Lattice constant a: theory against experiment

### BaPt2Cd4 (P42/mnm)
| source | value | notes |
|---|---|---|
| experiment | 8.372 Å | 293 K, diffraction |
| r²SCAN | 8.438 Å | calculated |

### Ti3Pt (Pm-3n)
| source | value | notes |
|---|---|---|
| experiment | 5.032 Å | A15 |
| experiment | 5.024 Å | A15 |
| experiment | 5.03 Å | diffraction |
| experiment | 5.033 Å | A15 |
| r²SCAN | 5.023 Å | calculated |
| GGA-PBE | 5.042 Å | calculated |
| GGA-PBEsol | 4.979 Å | calculated |

### TmCo4B4 (P42/nmc)
| source | value | notes |
|---|---|---|
| experiment | 5.009 Å | 298 K |
| GGA-PBE | 4.986 Å | calculated |

### Zr5Sn3C (P63/mcm)
| source | value | notes |
|---|---|---|
| experiment | 8.427 Å | diffraction |
| r²SCAN | 8.478 Å | calculated |

### Gd2PtAl6Si4 (R-3m)
| source | value | notes |
|---|---|---|
| experiment | 4.162 Å | 293 K, diffraction |
| PBE+U | 4.172 Å | calculated |

### O1-LiTiS2
| source | value | notes |
|---|---|---|
| experiment | 3.435 Å | filled CdI2 type |
| experiment | 3.455 Å | - |
| GGA-PBEsol | 3.383 Å | calculated |
| r²SCAN | 3.441 Å | calculated |

### bunsenite (NiO)
| source | value | notes |
|---|---|---|
| experiment | 4.177 Å | 298 K |
| PBE0 | 4.175 Å | calculated |
| DFT-LDA | 4.061 Å | calculated |
| GGA-PBE | 4.213 Å | calculated |

### TbAgCu4 (F-43m)
| source | value | notes |
|---|---|---|
| experiment | 7.148 Å | AuBe5 type, powder, X-ray diffraction |
| GGA-PBEsol | 7.025 Å | calculated |

### Al2O3 (P63/mmc)
| source | value | notes |
|---|---|---|
| experiment | 5.63 Å | χ |
| GGA-PBEsol | 3.021 Å | calculated |
| r²SCAN | 3.007 Å | calculated |
| HSE | 3.005 Å | calculated |

### MnAs2O6 (P-31m)
| source | value | notes |
|---|---|---|
| experiment | 4.796 Å | neutron powder diffraction |
| r²SCAN | 4.815 Å | calculated |
| GGA-PBEsol | 4.857 Å | calculated |
| GGA-PBE | 4.885 Å | calculated |

### NpOSe (P4/nmm)
| source | value | notes |
|---|---|---|
| experiment | 3.873 Å | 100 K, diffraction |
| GGA-PBEsol | 3.812 Å | calculated |

### Mg3Au (P63/mmc)
| source | value | notes |
|---|---|---|
| experiment | 4.64 Å | hP8 |
| experiment | 4.63 Å | DO_18 |
| GGA-PBE | 4.706 Å | calculated |
| GGA-PBEsol | 4.646 Å | calculated |
| r²SCAN | 4.667 Å | calculated |

### ullmannite-type PdSbTe
| source | value | notes |
|---|---|---|
| experiment | 6.533 Å | - |
| experiment | 6.536 Å | diffraction |
| r²SCAN | 6.609 Å | calculated |
| GGA-PBE | 6.638 Å | calculated |

### Mn6Ni16Si7 (Fm-3m)
| source | value | notes |
|---|---|---|
| experiment | 11.124 Å | Mg6Cu16Si7-type cubic G-phase, 100 K, neutron powder diffraction |
| experiment | 11.154 Å | Th6Mn23 type (G phase) |
| experiment | 11.15 Å | Mg6Cu16Si7-type cubic G-phase, 298 K, neutron powder diffraction |
| GGA-PBE | 11.07 Å | calculated |

### BaPdGe3 (I4mm)
| source | value | notes |
|---|---|---|
| experiment | 4.551 Å | single crystal, single-crystal X-ray diffraction |
| r²SCAN | 4.581 Å | calculated |

### ThNI (P4/nmm)
| source | value | notes |
|---|---|---|
| experiment | 4.107 Å | - |
| rev-vdW-DF2 | 4.108 Å | calculated |
| r2SCAN+D3(BJ) | 4.108 Å | calculated |